Ga$_{3}$As$_{2}$Sb (I-4m2, #119), lattice fixed to that of Al$_{3}$As$_{2}$Sb / PBEsol / average nearest-neighbor distance: 2.511 Å / average Ga-site bond length (4 nearest neighbors): 2.532 Å
Th$_{2}$PtAu$_{3}$ (P-6m2, #187), lattice fixed to that of Th$_{2}$CoAu$_{3}$ / r2SCAN+rVV10 / near-Fermi-level density of states (DOS, window half-width ≈ 0.2 eV): 0.703 states/eV per atom
Ce$_{4}$AuAgCu$_{2}$ (Pmmm, #47) / PBE / unit-cell edge length a: 4.224 Å / lattice parameter b: 6.449 Å / unit-cell edge length c: 6.507 Å / mass density: 9.297 g/cm³ / average nearest-neighbor distance: 2.965 Å
cubic CaHfO$_{3}$ / HSE06@PBE / computed min. direct gap: 5.687 eV
ZnBi2SnO6 (R3) / LDA / computed band gap: 3.01 eV
In$_{2}$NSb (P3m1, #156) / optB88-vdW / near-Fermi-level density of states (DOS, window half-width ≈ 0.2 eV): 0.349 states/eV per atom
Ca$_{2}$NbSnO$_{6}$ (I4/m, #87) / r2SCAN / enthalpy of formation: -2.70 eV per atom
Ta$_{4}$Ru$_{2}$N$_{3}$ (C2/m, #12), ε$_{biax}$ = -0.75% in the (001) plane / PBEsol / volume: 12.4 Å³ per atom
L21 TiFe$_{2}$Sn / PET-OMat-S (machine-learned potential) / lowest zone-center optical phonon frequency (negative if imaginary): 226.5 1/cm
CsH$_{2}$PO$_{4}$ (P2$_{1}$/m, #11), under +2.25% shear between [001] and [010] / LDA (remark: doubtful) / hole eff. mass (directional harmonic avg.): 5.234 m0
Ag5Pb2O6 (P-31m), -2.4% uniaxial strain along [0001] / PBE / average lateral strain: 0.974 %
YIrC2 (Amm2) / r2SCAN / near-Fermi-level density of states (DOS, window half-width ≈ 0.2 eV): 0.218 states/eV per atom / mean Fermi speed: 4.151 10⁵ m/s
Re$_{2}$S$_{3}$Te (P3m1, #156) / LDA (remark: doubtful: it includes the strain energy of another functional's geometry) / enthalpy of formation: -0.30 eV per atom
Zr$_{2}$MoN$_{3}$ (P-3m1, #164) / PET-OMAD-S (machine-learned potential) / shear modulus (VRH average): 79.75 GPa / polycrystalline Young's modulus (Hill): 217.5 GPa / elastic stiffness coefficient c$_{11}$: 364.9 GPa / elastic stiffness coefficient c$_{12}$: 248.2 GPa / elastic stiffness coefficient c$_{13}$: 189.5 GPa / elastic stiffness coefficient c$_{33}$: 407.3 GPa
MnFe$_{2}$Ni$_{3}$ (Pmma, #51), +1.5% [001] uniaxial strain / PBE / longest center-to-vertex distance in the Mn coordination polyhedron: 2.545 Å / average lateral strain: -0.581 %
AlGaN$_{2}$ (P3m1, #156) / HSE06 / computed band gap: 4.17 eV
YInGa$_{2}$O$_{6}$ (P-3m1, #164) / PBEsol / hole eff. mass (directional harmonic avg.): 1.957 m0
WTiO$_{4}$ (Cmmm, #65), +2% [001] uniaxial strain / PBEsol / longest center-to-vertex distance in the W coordination polyhedron: 2.019 Å / average lateral strain: -0.625 %
IrMn (Cmmm, #65) / LDA (remark: not the ground state) / near-Fermi-level density of states (DOS, window half-width ≈ 0.2 eV): 1.000 states/eV per atom / mean Fermi speed: 4.444 10⁵ m/s / electron spin polarization in an energy window around E$_{F}$: 11.89 % / highest spin magnetic moment among all atomic sites: 3.242 μ_B
FeMnB8 (P2/m) / PBEsol / average Fe-site bond length (12 nearest neighbors): 2.133 Å
ellisite (Tl$_{3}$AsS$_{3}$) / PBEsol / melting point: 620.0 K [measured: melting point = 598 K (DTA and sealed-tube runs)]
GeS, free-standing 2D crystal, -0.75% equibiaxial in-plane strain / PBE+D3(BJ) / EA: 3.25 eV
CaPbTe$_{2}$ (P4/mmm, #123) / TPSS / volume: 34.0 Å³ per atom
Au2PdIn (P4/mmm) / LDA / near-Fermi-level density of states (DOS, window half-width ≈ 0.2 eV): 0.404 states/eV per atom / mean Fermi speed: 7.352 10⁵ m/s